Co6SiSb (P4/mmm), -2.25% [001] uniaxial strain; PBEsol+DMFT; max. long-lived d moment (PM state) 0.626 μB; largest instantaneous d-shell moment m_inst 1.526 μB; quasiparticle mass enhancement 1.741
Ag2AuSb4 (C2/m), -1% biaxial strain in the (001) plane; PBEsol; density of states within about 0.2 eV of the Fermi energy 0.502 states/eV per atom; energy relative to the unstrained structure 0.991 meV per atom; average in-plane stress (σ_xx + σ_yy)/2 (tensile > 0) -0.482 GPa
Hf5S2Se6Te2 (P3m1); LDA; density of states within about 0.4 eV of the Fermi energy 0.212 states/eV per atom
MnFe4 (C2/m), +2.4% equibiaxial strain in (001); PBEsol; first-shell Fe bond distance (max.) 2.504 Å; ε_⊥ (normal to the (001) plane) -1.405 %
BaSeI (Immm); PET-MAD-S 1.6 (machine-learned potential); E_f -1.96 eV per atom
SbGaO2Se (P4mm), +1.5% equibiaxial strain in (001); r²SCAN; V/N 16.8 Å³ per atom
Sb2SSe2 (Cc); PBEsol; average electron effective mass 0.34 m_0
Bi3SbSe2Te4 (Pm); BEEF-vdW (remark: doubtful); optical extinction coefficient at a wavelength of 589 nm 4.186
Mg2Sc2MnS6 (C2/m); PBEsol; E_f -1.51 eV per atom
HfIr7 (Fm-3m); r²SCAN; theoretical density 21.40 g/cm³; mean nearest-neighbour (NN) spacing 2.755 Å; cell parameter a 7.791 Å; mean bond length between the Hf site and its 12 nearest neighbours 2.755 Å
FeCo2PdN (P4/mmm); PBEsol+DMFT; theoretical band-gap energy 0.00 eV
CoAg (R-3m); SevenNet-0 (machine-learned potential); V/N 14.6 Å³ per atom
K3NaAg2SbBi (P1); PET-OMat-S (machine-learned potential); E_f -0.35 eV per atom
Ti2Ag5 (I4/mmm); EAM (force field); lowest optical phonon frequency at Γ (imaginary shown as negative) 50.47 cm-1
PdCo2B (Cmcm); PET-OMat-S (machine-learned potential); E_f -0.12 eV per atom
C3H9ClGe (P2_1/m), P = 4 GPa; optB88-vdW; average electron effective mass 1.26 m_0
BaSrCa4P2Bi2 (I4mm); MS2; V/N 36.4 Å³ per atom
V2CrMn3 (R-3m); r²SCAN; C33 402.9 GPa; C44 64.21 GPa; Voigt-Reuss-Hill Poisson ratio ν_VRH 0.373; longitudinal acoustic velocity (polycrystalline average) 6.909 km/s; S-wave velocity of the polycrystalline material 3.113 km/s; Debye temperature (elastic) 460.0 K
NiGe4 (P3_121), +1% equibiaxial strain in (0001); WC; density of states within about 0.4 eV of the Fermi energy 0.381 states/eV per atom
CdHgZn2S4 (I-42m), on the lattice of MgHgZn2S4; HSE06; theoretical band-gap energy 2.13 eV
BaSrGe2Se4 (P2/m); optB88-vdW; average electron effective mass 0.24 m_0
2H-YCuO2 (P6_3/mmc); GW (G0W0@r²SCAN); theoretical minimum direct band gap 3.734 eV; optical transition energy (median) 7.826 eV
SrMgCoGa2 (P4/mmm), ferromagnetic (110) planes stacked antiferromagnetically; r²SCAN (remark: doubtful: it includes the strain energy of another functional's geometry); relative energy (reference: run with ferromagnetic initial moments) 106.6 meV per Co atom
Zn2AlBiO6 (R3); PBEsol; optical transition energy (median) 5.567 eV
Zr3In (P63/mmc); PBEsol; 589 nm reflectivity 55.19 %; refractive index n (λ = 589 nm) 3.150; optical extinction coefficient at a wavelength of 589 nm 3.301; refractive index n (λ = 193 nm) 1.736; optical extinction coefficient at a wavelength of 193 nm 2.300
MnFe5Ga4 (P4/mmm), sheared by +3.38% between the [100] and [001] axes; HSE06; density of states within about 0.2 eV of the Fermi energy 0.263 states/eV per atom; spin polarization near the Fermi level -13.00 %; largest on-site spin moment 4.016 μB; energy relative to the unstrained structure 11.14 meV per atom; shear stress 1.308 GPa
InSbSSe2 (P3m1); PET-OMAD-S+D3(BJ) (machine-learned potential); C44 16.70 GPa; Voigt-Reuss-Hill Poisson ratio ν_VRH 0.311
Ta3Nb2MoC6 (P3m1); SCAN+rVV10 (remark: doubtful: it includes the strain energy of another functional's geometry); E_f -0.50 eV per atom
monoclinic strontium monoaluminate, -0.5% equibiaxial strain in (100); r²SCAN; energy relative to the unstrained structure 0.388 meV per atom; average in-plane stress (σ_xx + σ_yy)/2 (tensile > 0) -0.675 GPa
BaPbAl4S8 (P422), +3% equibiaxial strain in (100); HSE06; c 6.086 Å; theoretical density 3.305 g/cm³; mean nearest-neighbour (NN) spacing 2.397 Å; shortest Al–neighbor distance in the first coordination shell 2.260 Å; first-shell Al bond distance (max.) 2.291 Å; ε_⊥ (normal to the (100) plane) -1.881 %
Y3Fe2Co6Ni (R-3m); r²SCAN; density of states within about 0.4 eV of the Fermi energy 0.820 states/eV per atom; spin polarization near the Fermi level -51.98 %; largest on-site spin moment 2.779 μB
D022 TaPd3; PBEsol; V/N 14.9 Å³ per atom [experimental value: volume 15.01 Å³/atom (diffraction)]